{"compound": "ordered GeS0.5Se0.5", "space_group": "R-3m, no. 166", "experimental value": "GeS0.5Se0.5 (alloy, Pnma): band gap 1.38 eV (polarised absorption and photoreflectance)", "method": "GW (G0W0 from PBE)", "remark": "doubtful: the gap is so narrow that the bands may be crossed or inverted", "calculated band gap [eV]": 0.1}
{"compound": "ordered CuIn0.5Ga0.5S2", "space_group": "I-4, no. 82", "method": "rev-vdW-DF2", "calculated band gap [eV]": 0.4}
{"compound": "Sn2NbTiO6", "space_group": "I4mm", "system": "+3% biaxial strain in the (001) plane", "method": "GGA-PBEsol", "calculated band gap [eV]": 0.0}
{"compound": "Sn3ZnO4", "space_group": "C2/m, no. 12", "method": "PBE0", "calculated band gap [eV]": 2.2}
{"compound": "NaCl-type silver chloride", "system": "biaxially strained by -0.5% in the (001) plane", "experimental value": "unstrained AgCl (Fm-3m): band gap 3.0 eV", "method": "GGA-PBEsol", "calculated band gap [eV]": 0.7}
{"compound": "ordered Sn0.25Ge0.625Si0.125", "space_group": "Fmm2, no. 42", "method": "PBE+D3", "calculated band gap [eV]": 0.0}
{"compound": "ordered Ge0.5Sn2.5N4", "space_group": "Pm, no. 6", "method": "GGA-PBEsol", "remark": "doubtful: the gap is so narrow that the bands may be crossed or inverted", "calculated band gap [eV]": 0.1}
{"compound": "titanium aluminide", "space_group": "P-6m2, no. 187", "system": "P = 4 GPa", "experimental value": "TiAl (P4/mmm) at ambient pressure: band gap 0 eV (metallic, no gap)", "method": "RPBE", "calculated band gap [eV]": 0.0}